DFT results

formula	space group	system	theory	remark	result	observed
S7SeSn2Zr2	Pm, #6	nanosheet, 2-layer slab	HSE06+D3	-	electron effective mass 0.32 m0	-
Ti-W-Cu compound TiWCu	P4/nmm, #129	(100) face, 4.7-Å-thick slab	DFT-HSE06	doubtful: it includes the strain energy of another functional's geometry	surface energy σ 2.9 J m-2	-
Y-Pt-Cu compound Y2Pt3Cu	P6_3/mmc, #194	Zr on the Y site (Zr(Y)), 1 out of 12	DFT-PBEsol	-	energy of substitution 0.8 eV	-
Bi2OS2	C2/m, #12	nanosheet, 2-layer slab	HSE06+D3	-	computed direct band gap 2.564 eV	bulk Bi2OS2 (tetragonal layered, CeOBiS2 type, P4/nmm): band gap = 0.99 eV (powder, diffuse reflectance)